DFT results

- β-InSe (space group P63/mmc, hexagonal), +1% biaxial strain in the (0001) plane: r2SCAN+D3(BJ) unit cell dimension a 4.061 Å, unit cell dimension c 16.84 Å, density 5.351 g/cc, average nearest-neighbor distance 2.654 Å, shortest In–X distance (X in the first shell) 2.654 Å, distance from In to its farthest first-shell neighbor 2.789 Å [measured: unstrained InSe (P63/mmc): a = 4, c = 16.62 Å (powder, X-ray diffraction); unstrained InSe (hexagonal, P63/mmc): density 5.55 g/cm³]
- PtPdGeSi (space group Pm, monoclinic), -2% uniaxial strain along [001]: r2SCAN meta-GGA unit cell dimension a 5.753 Å, b lattice parameter 3.607 Å, unit cell dimension c 5.992 Å, density 10.74 g/cc, average nearest-neighbor distance 2.458 Å, shortest Pt–X distance (X in the first shell) 2.398 Å
- 6R-TaSe2 (space group R3m): rev-vdW-DF2 unit cell dimension a 3.460 Å, unit cell dimension c 37.72 Å, density 8.634 g/cc, average nearest-neighbor distance 2.604 Å [measured: a = 3.46, c = 37.9 Å (6R, phase reported at Ta excess x 0.03-0.25); TaSe2 (α): density 8.6 g/cm³]
- BeSb2 (space group P21/c, monoclinic), at 5 GPa: HSE06 hybrid DFT unit cell dimension a 9.302 Å, b lattice parameter 7.855 Å, unit cell dimension c 8.128 Å, density 5.788 g/cc, average nearest-neighbor distance 2.367 Å, average distance from the Sb site to its 4 nearest neighbors 2.572 Å
- Ir3AgCu4 (space group Cm, monoclinic): r2SCAN meta-GGA unit cell dimension a 18.25 Å, b lattice parameter 2.687 Å, unit cell dimension c 4.525 Å, density 14.48 g/cc, average nearest-neighbor distance 2.601 Å, lattice angle β of the conventional cell 104.0 deg
- Sr2CuNi3P4 (space group P-4m2): r2SCAN meta-GGA unit cell dimension a 4.084 Å, unit cell dimension c 9.430 Å, density 5.688 g/cc, average nearest-neighbor distance 2.494 Å
- CsNa2TaSe3S (space group Cm): HSE06 hybrid DFT unit cell dimension a 9.293 Å, b lattice parameter 10.76 Å, unit cell dimension c 6.898 Å, density 3.977 g/cc, average nearest-neighbor distance 2.624 Å, lattice angle β of the conventional cell 130.4 deg
- scheelite-type BaMoO4 (space group I41/a), +3% biaxial strain in the (001) plane: HSE06 hybrid DFT unit cell dimension a 5.791 Å, unit cell dimension c 12.42 Å, density 4.742 g/cc, average nearest-neighbor distance 1.927 Å, shortest O–X distance (X in the first shell) 1.765 Å, distance from O to its farthest first-shell neighbor 1.765 Å [measured: unstrained BaMoO4 (I41/a): density 4.975 g/cm³ (298 K); unstrained BaMoO4 (tetragonal, I41/a): a = 5.572, c = 12.8 Å (ball-milled 5 h at 500 rpm, 24 nm crystallites, powder XRD)]